At the r2SCAN level, hafnium oxysulfide (HfOS) [P2_13] (under uniaxial strain of -1.5% in the [001] direction) shows a volume of 15.2 Å³ per atom. At the PBEsol level, Zn2LuSbO6 [C2/m] shows a volume of 11.7 Å³ per atom. According to GFN1-xTB (tight binding), GeSi3C3Sn [P3m1] (under uniaxial strain of -3% in the [0001] direction) has a volume of 13.9 Å³ per atom. According to PBEsol, Ti2V2Si2C [Cm] (pressurized to 3 GPa) has a volume of 12.8 Å³ per atom. According to r2SCAN, Ba2TiRuO6 [P4/mmm] has a volume of 12.7 Å³ per atom. According to PBEsol, ordered Cd0.5Zn0.5Te [Aem2] has a volume of 30.9 Å³ per atom. According to LDA, InAlBSb3 [Cm] (57% unlike-species pairs, Cm ordering) has a volume of 25.9 Å³ per atom. At the GFN1-xTB (tight binding) level, TaSi6CGe6 [Cm] shows a volume of 20.6 Å³ per atom. At the r2SCAN level, Ag5Se2Cl [C2/m] shows a volume of 21.5 Å³ per atom. According to SevenNet-l3i5 (machine-learned potential), La2Y2In2O [I4/mmm] has a volume of 27.4 Å³ per atom. At the HSE06 level, RuAs4 [C222_1] shows a volume of 18.6 Å³ per atom. According to MACE-MPA-0 (machine-learned potential), Sr3Lu4O9 [R3] has a volume of 15.5 Å³ per atom. According to HSE06, Li6PO5Br [F-43m] (+0.5% biaxial strain in the (001) plane) has a volume of 11.0 Å³ per atom. According to PBEsol, WSi7C8 [P3m1] has a volume of 10.7 Å³ per atom. At the PBEsol level, Y2FeO4 [I4/mmm] (pressurized to 4 GPa) shows a volume of 11.3 Å³ per atom. According to PBE+U, Eu2NiHg10 [I4/mmm] has a volume of 26.6 Å³ per atom. At the r2SCAN level, Ga2Al2BAs5 [R3m] shows a volume of 21.1 Å³ per atom. According to PBEsol, InPSTe2 [Imm2] (pressurized to 0.5 GPa) (remark: doubtful: it relaxed to a cell whose proportions differ from the given one's by over 8%) has a volume of 24.8 Å³ per atom. According to MACE-MPA-0 (machine-learned potential), NbRh5 [Cmmm] ((010) in-plane biaxial strain of -2.4%) has a volume of 14.4 Å³ per atom. According to PET-OMat-S (machine-learned potential), TbPtC2 [Amm2] (under uniaxial strain of -2% in the [100] direction) has a volume of 13.7 Å³ per atom. According to HSEsol, plumbic oxide (PbO2) [I4_1/amd] ((100) in-plane biaxial strain of +3%) has a volume of 15.9 Å³ per atom. In the lab, unstrained PbO2 (P42/mnm) shows a volume of 13.88 Å³/atom (diffraction). At the LDA level, magnesium germanium diphosphide (MgGeP2) [I-42d] shows a volume of 21.5 Å³ per atom. At the PET-OMat-S (machine-learned potential) level, BiTiF6 [R-3] (under uniaxial strain of +1.5% in the [0001] direction) (remark: doubtful: it relaxed to a cell whose proportions differ from the given one's by over 8%) shows a volume of 18.0 Å³ per atom. At the PBEsol level, B2Al3P5 [R3m] shows a volume of 16.8 Å³ per atom.